{"formula": "monoclinic V5Ti3O16", "sg": "Cm", "xc": "r²SCAN+U", "remark": "has imaginary modes; without LO-TO splitting", "highest optical phonon frequency at Γ [cm-1]": 724}
{"formula": "cubic Al20Cr2Y", "sg": "Fd-3m", "xc": "r2SCAN", "remark": "without LO-TO splitting", "highest optical phonon frequency at Γ [cm-1]": 421}
{"formula": "monoclinic PtS2O8", "sg": "C2/m", "xc": "r²SCAN+rVV10", "remark": "without LO-TO splitting", "highest optical phonon frequency at Γ [cm-1]": 1349}
{"formula": "orthorhombic SiP", "xc": "r²SCAN+rVV10", "remark": "without LO-TO splitting", "highest optical phonon frequency at Γ [cm-1]": 553, "expt.": "highest zone-centre phonon 554 cm⁻¹ (polarised Raman)"}